When the (110) surface of cubic Cu1 Ga1 Hf1 Pd1 (space group F-43m) (4.4 Å film) is calculated with DFT-PBEsol, the electron work function is 4.33 eV.
When tetragonal Ga2 Ir1 Ti5 (space group I4/mmm) is calculated with DFT-HSE06, the D(E) averaged from about 0.4 eV below to about 0.4 eV above EF is 0.498 states/eV per atom.
When the point defect Ge_Si in tetragonal Si2 Ta2 Ti1 (space group P4/mbm) (1 in 12) is calculated with HSE12, the D(E) averaged from about 0.4 eV below to about 0.4 eV above EF is 0.202 states/eV per atom.
When a two-dimensional (2D) nanosheet of monoclinic Mo2 S6 Se4 W3 (space group Cm) (2 layers) is calculated with rVV10, the theoretical band-gap energy is 1.20 eV.
When Zr substituting for Ta in TaW4Mo (space group P21/m) (1 in 4) is calculated with r2SCAN+SOC, the D(E) averaged from about 0.4 eV below to about 0.4 eV above EF is 0.397 states/eV per atom.
When the point defect Sn_Si (site 2 of 5) in monoclinic Ge9 Si5 (space group Cm) (1 in 15) is calculated with optB88-vdW, the theoretical largest energy gap near the Fermi level is 0.505 eV and the theoretical energy of the lowest unoccupied state relative to the highest occupied state is 0.505 eV.
We ran DFT-r2SCAN on the neutral point defect V_Cu (next to 2 Cu, 3 In and 4 Sn) in orthorhombic Cu4 In3 Sn1 (space group Pmm2) (32-atom cell) and found that its D(E) averaged from about 0.4 eV below to about 0.4 eV above EF is 0.318 states/eV per atom.
When tetragonal In4 Sc4 Y5 (space group I4/m) is calculated with DFT-r2SCAN, the atomic volume is 27.4 Å3/atom.
We ran HSE12s on monoclinic Au3 Pd2 Sn2 (space group C2/m) and found that its theoretical band-gap energy is 0.00 eV.
When the (010) surface of orthorhombic chromium(III) oxide (space group Immm) (3.9 Å film) is calculated with DFT-HSE06 (remark: not the ground state), the theoretical band-gap energy is 2.97 eV. Experimentally, bulk Cr2O3 (R-3c) has a band gap of 3.3 eV (mostly optical).
We ran DFT-r2SCAN on the point defect N_O in rhombohedral Ca3 O1 Zn1 (space group R-3m) (1 in 7) and found that its unit cell dimension a is 6.806 Å, its c lattice constant is 8.336 Å, its average distance from the dopant site to its 6 nearest neighbors is 2.373 Å and its ΔV/V (per-atom volumes) is 0.606 %.
We ran DFT-PBEsol on Sr2Cu (space group I4/mcm) and found that its D(E) averaged from about 0.2 eV below to about 0.2 eV above EF is 0.840 states/eV per atom.
We ran DFT-PBEsol on Y substituting for Mg in antifluorite Mg2Ge (space group Fm-3m) (1 in 32) and found that its ΔE_sub is -0.42 eV.
We ran optB88-vdW on the (001) surface of monoclinic Au8 Sn1 Zn2 (space group C2/m) (12.8 Å film) and found that its electron work function is 5.09 eV.
When Sr substituting for Rb in alpha-RbN3 (space group I4/mcm) (1 in 8) is calculated with DFT-PBEsol, the theoretical largest energy gap near the Fermi level is 4.001 eV and the theoretical energy of the lowest unoccupied state relative to the highest occupied state is 0.000 eV.
We ran DFT-HSE06 on the neutral point defect Cu_i in monoclinic Al2 Ga1 In3 P6 (space group Cm) (36-atom cell) and found that its theoretical largest energy gap near the Fermi level is 1.641 eV and its theoretical energy of the lowest unoccupied state relative to the highest occupied state is 0.000 eV.
When the (100) surface of tetragonal Au1 Ba1 In2 Si1 (space group I4mm) (4.6 Å film) is calculated with DFT-HSE06, the D(E) averaged from about 0.2 eV below to about 0.2 eV above EF is 0.440 states/eV per atom.
When the point defect Sb_Se (site 2 of 5) in trigonal Cd8 S3 Se5 (space group P3m1) (1 in 15) is calculated with DFT-r2SCAN, the unit cell dimension a is 4.272 Å, the c lattice constant is 28.10 Å, the average distance from the dopant site to its 4 nearest neighbors is 2.758 Å and the ΔV/V (per-atom volumes) is 0.851 %.
When a two-dimensional (2D) nanosheet of hexagonal zirconium diselenide (space group P6_3mc) (3 layers) is calculated with r2SCAN+D3(BJ) (remark: doubtful), the ionization energy is 5.98 eV. When ZrSe2 (P-3m1) is measured, the ionisation energy is 6.12 eV (single crystal, (001) face, photoemission).
When the (110) surface of orthorhombic Mo6 Nb1 Ta1 Ti1 (space group Fmm2) (8.6 Å film) is calculated with SevenNet-0 (machine-learned potential), the E_surf is 2.66 J m-2.
When the point defect Zr_Sr in tetragonal perovskite strontium hafnate (1 in 8) is calculated with DFT (LDA) (remark: doubtful: the moment doesn't fit the electron count, so bands are partly filled on this k-mesh), the total magnetization of the cell is 1.876 Bohr magnetons and the maximum spin magnetic moment on a single atom is 1.181 Bohr magnetons.
We ran BEEF-vdW on LuScCF2 (space group C2/m) and found that its ΔEf is -2.51 eV per atom.
When the (001) surface of orthorhombic Ir2 Si1 Zr1 (space group Cmcm) (10.3 Å film) is calculated with DFT-r2SCAN, the D(E) averaged from about 0.2 eV below to about 0.2 eV above EF is 0.594 states/eV per atom.
When orthorhombic Ge4 Ta4 Ti1 Zr3 (space group Amm2) is calculated with DFT-r2SCAN, the atomic volume is 18.3 Å3/atom.
When the neutral point defect Na_i in trigonal F6 Mo1 Na2 (space group P-31m) (27-atom cell, from the pure elements) is calculated with DFT-PBEsol, the defect formation enthalpy ΔHf is -1.72 eV.
When the (100) surface of monoclinic Rh1 Sn1 Y2 (space group P2_1/m) (11.6 Å film) is calculated with r2SCAN+D3(BJ), the electron work function is 3.85 eV.
When the point defect Cd_Sn in orthorhombic Ag1 Sn1 Zn1 Zr1 (space group Pmmm) (1 in 8) is calculated with DFT-r2SCAN, the ΔE_sub is 0.65 eV.
We ran HISS on hexagonal Cu5 In1 (space group P-62m) and found that its D(E) averaged from about 0.4 eV below to about 0.4 eV above EF is 0.219 states/eV per atom.
When the (100) surface of monoclinic Nb2 Pt5 Rh5 (space group C2/m) (5.2 Å film) is calculated with DFT-r2SCAN, the D(E) averaged from about 0.2 eV below to about 0.2 eV above EF is 0.899 states/eV per atom.
We ran r2SCAN+D3(BJ) on the point defect P_S (site 2 of 3) in monoclinic Ge2 S3 Se1 (space group Cm) (5.56% P) and found that its total magnetization of the cell is 1 Bohr magnetons and its maximum spin magnetic moment on a single atom is 0.466 Bohr magnetons.
When the (100) surface of tetragonal Al1 Co1 Ti1 (space group I4mm) (5.6 Å film) is calculated with DFT-PBEsol, the net magnetic moment μ is 0.19 μB per atom.
When rhombohedral C2 Ge2 Si3 (space group R3m) is calculated with DFT (LDA), the D(E) averaged from about 0.4 eV below to about 0.4 eV above EF is 0.155 states/eV per atom.